compound	space group	case	functional	remark	result	measured
HfSSe	P3m1	-	optB88-vdW	-	G_VRH 26.29 GPa; modulus of elasticity (Hill average) 64.65 GPa; second-order elastic constant C11 138.3 GPa; second-order elastic constant C12 27.69 GPa; second-order elastic constant C13 11.48 GPa	-
GdInN2	R-3m	+1% biaxial strain in the (0001) plane	WC	-	net magnetic moment μ 1.75 μB per atom	-
SnGeSi₂O₈	Pmmm	uniaxial strain ε = +0.5% along [010]	revPBE+D3(BJ)	-	calculated E_gap 2.02 eV	-
Pb2In2Se5	P-3m1	-	DFT (LDA)	-	volume per atom 25.4 A^3/atom	-
KNbH₃	Pm3̄m	biaxially strained by -1% in the (111) plane	DFT-PBEsol	-	volume per atom 11.9 A^3/atom	-
Na2LiBiO4	P-6m2	-	SevenNet-l3i5 (machine-learned potential)	-	second-order elastic constant C11 60.64 GPa; second-order elastic constant C12 100.1 GPa; second-order elastic constant C13 25.19 GPa; second-order elastic constant C33 45.97 GPa; second-order elastic constant C44 22.99 GPa	-
Zr3Mn2Ge6	Pmmn	-	DFT-PBE	-	length of lattice vector a 5.393 Å; length of lattice vector b 7.975 Å; length of lattice vector c 8.755 Å	-
Si₂SbAsTe₅	P3m1	-	LAK	doubtful: it includes the strain energy of another functional's geometry	formation enthalpy 0.27 eV atom⁻¹	-
α-GeSe	Pnma	-	DFT (LDA)	-	calculated E_gap 0.59 eV	band gap = 1.1 eV (orthorhombic distorted rocksalt)
PbCdSeTe	Pmm2	-	PET-OMat-S (machine-learned potential)	-	volume per atom 38.5 A^3/atom	-
SnGeSeS₃	P1	uniaxial strain ε = -0.5% along [001]	DFT-r2SCAN	-	calculated E_gap 2.21 eV	-
SnPtS₄	P2/m	-	PBE+D3(BJ)	without LO-TO splitting	highest phonon wavenumber at q = 0 (without LO–TO splitting) 333 cm⁻¹	-
ordered W₀.₅Mo₀.₅N	P3m1	under biaxial strain of +3% in the (101̄0) plane, other dimensions fixed	PET-OMAD-S (machine-learned potential)	-	strain energy per atom 40.73 meV/atom; half-trace of the in-plane stress tensor (compression negative) 18.25 GPa	-
SrAg₂Si₂	I4/mmm	biaxially strained by -1% in the (001) plane	DFT-PBEsol	without LO-TO splitting	highest phonon wavenumber at q = 0 (without LO–TO splitting) 410 cm⁻¹	-
α-Si₃N₄	P31c	-	PET-MAD-S 1.6+D3(BJ) (machine-learned potential)	-	formation enthalpy -1.36 eV atom⁻¹	formation enthalpy = -828.9 kJ/mol (α)
LiAg₂Sn	Fm3̄m	cell parameters taken from LiPd₂Sn	DFT-PBE	-	density of electronic states g(E) within roughly 0.2 eV on either side of the Fermi level 0.204 states/eV per atom; mean Fermi velocity ⟨v_F⟩ 13.10 10⁵ m/s	-
YVAl6	Cmmm	Amm2 order with 80% unlike pairs	DFT-PBE	doubtful: it includes the strain energy of another functional's geometry	formation enthalpy -0.24 eV atom⁻¹	-
BaMnPBi	I4/mmm	-	TPSS	-	net magnetic moment μ 0.00 μB per atom	-
K2ZrWO6	P4/mmm	-	DFT-PBEsol	-	length of lattice vector a 4.021 Å; length of lattice vector c 8.152 Å; density 5.661 g/cm³; nearest-neighbor distance averaged over all atoms 2.128 Å; distance from oxygen to the closest atom in its first coordination shell 1.868 Å; longest O–neighbour distance in the first coordination sphere 2.010 Å	-
LaYSc₂O₆	Pm	-	DFT-PBE	-	formation enthalpy -3.43 eV atom⁻¹	-
TiSi₂O₆	C2	under biaxial strain of -3% in the (001) plane, other dimensions fixed	DFT-PBE	-	nearest-neighbor distance averaged over all atoms 1.648 Å; distance from oxygen to the closest atom in its first coordination shell 1.625 Å; longest O–neighbour distance in the first coordination sphere 1.812 Å	-
zinc-blende CuCl	F-43m	-	MS2	-	volume per atom 19.4 A^3/atom	volume = 19.90 Å³/atom (diffraction)
K2InGaCl6	Fm-3m	-	DFT-PBEsol	-	formation enthalpy -1.41 eV atom⁻¹	-
Y₂Sc₂BN₅	I4/mmm	-	PET-MAD-S 1.6 (machine-learned potential)	-	volume per atom 12.4 A^3/atom	-
ordered ZrS₁.₅Se₀.₅	P3m1	-	DFT (LDA)	-	volume per atom 22.2 A^3/atom	-
CaPb2Zr3O9	P4mm	-	DFT-HSE06	-	calculated E_gap 3.73 eV	-
InGaAl2O6	P-3m1	-	DFT-r2SCAN	-	calculated lowest direct bandgap 3.493 eV	-
Ga3AlN4	P-43m	+1.6% biaxial strain in the (001) plane	DFT-PBEsol	-	min. optical phonon freq. at Γ (imag. as negative) 188.3 cm⁻¹	-
BaSr2Ru3O9	P4/mmm	-1.6% biaxial strain in the (100) plane	DFT-PBEsol	-	length of lattice vector c 11.60 Å; density 6.942 g/cm³; nearest-neighbor distance averaged over all atoms 2.103 Å; distance from ruthenium to the closest atom in its first coordination shell 1.915 Å; longest Ru–neighbour distance in the first coordination sphere 2.024 Å; relative change in the (100) interplanar spacing 2.531 %	-
rock-salt ScAs	Fm3̄m	-	DFT-r2SCAN	-	Poisson's ratio (Voigt–Reuss–Hill average) 0.229; longitudinal sound velocity v_l (polycrystalline) 5.991 km/s; shear sound speed (polycrystalline) 3.553 km/s; θ_D from the mean sound velocity 427.4 K	-
CdHgBeTe₃	P3m1	uniaxial strain ε = -0.75% along [11̄00]	MACE-MPA-0 (machine-learned potential)	-	volume per atom 32.0 A^3/atom	-
AgInSe₂	R3̄m	uniaxial strain ε = +1.6% along [11̄00]	PET-OMat-S (machine-learned potential)	-	strain energy per atom 0.761 meV/atom; tension-positive uniaxial stress 0.654 GPa	-